Computed values

Task: estimate the GFN1-xTB (tight binding) result for HfZr₂TiSe₈ [P2/m, no. 10] (-0.5% biaxial strain in the (100) plane).
Answer: mean density of states in a window of roughly ±0.4 eV centred on E_F 0.765 states/eV per atom

Q: What does LDA (VWN) give for K₄PtNi [R3̄m, no. 166]?
A: The magnetic moment per atom is 0.0 μB per atom.

Q: What does DFT-PBEsol give for orthorhombic niobium oxyphosphate [Pnma, no. 62] (-1% uniaxial strain along [100])?
A: The maximum first-shell P–neighbour separation r_max is 1.541 Å and the avg. transverse strain ε_T is 0.345 %.

Q: What does DFT-PBEsol give for α-silicon nitride?
A: The a-axis lattice constant is 7.795 Å, the unit-cell parameter c is 5.650 Å, the density is 3.134 g cm⁻³, the average nearest-neighbour interatomic distance is 1.737 Å, the d_min(Si–first shell) is 1.731 Å and the maximum first-shell Si–neighbour separation r_max is 1.758 Å.
Measurements on Si3N4 (P31c) find a = 7.759, c = 5.613 Å (α) and a density of 3.18 g/cm³ (α hexagonal, theoretical density).

Task: estimate the DFT (LDA) result for AlB₇P₈ [P6̄m2, no. 187] (at 1.5 GPa).
Answer: theoretical electronic band gap 0.0 eV

Q: What does PW91 give for sodium iodide [Pm3̄m, no. 221]?
A: The hole eff. mass (directional harmonic avg.) is 0.765 m₀.

Q: What does DFT-PBE give for spinel MnNi₂O₄ (remark: not the ground state)?
A: The highest spin magnetic moment among all atomic sites is 3.464 Bohr magnetons.

Task: estimate the DFT-PBE result for GaAlP₂ [Pmc2₁, no. 26] (+1.12% shear strain between [010] and [001]) (remark: doubtful).
Answer: effective mass of electrons 0.32 m₀

Task: estimate the PBEsol+U result for Mg₃S₂Se [P3m1, no. 156] (at 3 GPa).
Answer: theoretical electronic band gap 2.8 eV

Task: estimate the DFT-PBE result for BaPbHf₂O₆ [Amm2, no. 38].
Answer: theoretical lowest direct bandgap 3.842 eV

Task: estimate the MEAM (force field) result for hcp iron.
Answer: B_0 174 GPa
Measurements on Fe (α, Im-3m) find a bulk modulus of 170 GPa.

Task: estimate the DFT-PBEsol result for V₃B₄ [Immm, no. 71] (-0.8% biaxial strain in the (001) plane).
Answer: maximum first-shell B–neighbour separation r_max 1.745 Å and strain perpendicular to the (001) plane 0.301 %

Task: estimate the DFT (LDA) result for B3 zinc oxide.
Answer: cell volume per atom 11 Å^3/atom
In experiments on ZnO (P63mc), the volume is 11.90 Å³/atom (293 K, diffraction).

Q: What does DFT-PBE give for LaCu₂InO₄ [C2/m, no. 12] (-1% biaxial strain in the (001) plane)?
A: The maximum first-shell In–neighbour separation r_max is 2.273 Å and the strain perpendicular to the (001) plane is 1.206 %.

Q: What does DFT-PBEsol give for AlInGa₂As₄ [P4̄m2, no. 115]?
A: The a-axis lattice constant is 4.090 Å, the unit-cell parameter c is 23.14 Å, the density is 4.983 g cm⁻³, the average nearest-neighbour interatomic distance is 2.488 Å, the d_min(As–first shell) is 2.470 Å and the maximum first-shell As–neighbour separation r_max is 2.600 Å.

Task: estimate the rev-vdW-DF2 result for Pb₂CdI₆ [P3m1, no. 156].
Answer: formation energy -0.9 eV per atom

Q: What does PET-OMAD-S (machine-learned potential) give for CaMg2As2 [P-3m1]?
A: The cell volume per atom is 23 Å^3/atom.
In the lab, it shows a volume of 23.26 Å³/atom (diffraction).

Q: What does DFT (LDA) give for Al₂PSb [R3̄m, no. 166] (remark: without LO-TO splitting)?
A: The highest optical phonon frequency at Γ is 313 cm⁻¹.

Q: What does DFT (r2SCAN) give for Cu₃S₂Se [P3m1, no. 156]?
A: The formation energy is -0.3 eV per atom.

Q: What does PET-MAD-S 1.6 (machine-learned potential) give for Ge3Si3N8 [R3]?
A: The minimum optical phonon frequency ω_min at the Γ point (imaginary modes negative) is 177.1 cm⁻¹.

Q: What does WC give for Na₃AlCSe [Ima2, no. 46] (remark: doubtful: it includes the strain energy of another functional's geometry)?
A: The formation energy is -0.2 eV per atom.

Q: What does DFT (LDA) give for PbPd₃S₄ [Pmmm, no. 47] (on the lattice of PbPt3S4)?
A: The average nearest-neighbour interatomic distance is 2.358 Å and the average Pd-site bond length (4 nearest neighbors) is 2.300 Å.

Task: estimate the DFT (r2SCAN) result for Cd₂Zn₂S₃Te [P3m1, no. 156].
Answer: theoretical electronic band gap 0.0 eV

Q: What does rVV10 give for NbTa [Pm3̄m, no. 221]?
A: The formation energy is 0.0 eV per atom.

Q: What does DFT-PBE give for BaSn₅ [P6/mmm, no. 191]?
A: The mean density of states in a window of roughly ±0.2 eV centred on E_F is 0.522 states/eV per atom.

Task: estimate the DFT-PBEsol result for PbTi₂ZrO₆ [P4/mmm, no. 123].
Answer: density 7.076 g cm⁻³, average nearest-neighbour interatomic distance 2.077 Å, a-axis lattice constant 5.506 Å, unit-cell parameter c 3.794 Å and average Zr-site bond length (12 nearest neighbors) 2.666 Å

Task: estimate the DFT-PBEsol result for La₂Co₂GaAs [Imm2, no. 44].
Answer: density 7.443 g cm⁻³, average nearest-neighbour interatomic distance 2.573 Å, a-axis lattice constant 4.169 Å, lattice parameter b 4.177 Å, unit-cell parameter c 13.84 Å and average Co-site bond length (3 nearest neighbors) 2.360 Å

Task: estimate the CHGNet 0.3.0 (machine-learned potential) result for LiMoPO5 [Pnma].
Answer: cell volume per atom 12 Å^3/atom

Q: What does DFT (LDA) give for CrMn₂GaN [P4/mmm, no. 123] (-2% biaxial strain in the (001) plane)?
A: The cell volume per atom is 10 Å^3/atom.

Q: What does DFT (LDA) give for MgZnO₂ [R3̄m, no. 166]?
A: The total energy with respect to the Cm structure is -16.72 meV per atom.

Q: What does rSCAN give for hcp aluminum?
A: The mean density of states in a window of roughly ±0.2 eV centred on E_F is 0.384 states/eV per atom and the average v_F is 15.33 10⁵ m/s.

Q: What does EAM (force field) give for Ni₄Ti₃Al [Im3̄m, no. 229] (remark: without LO-TO splitting)?
A: The highest optical phonon frequency at Γ is 310 cm⁻¹.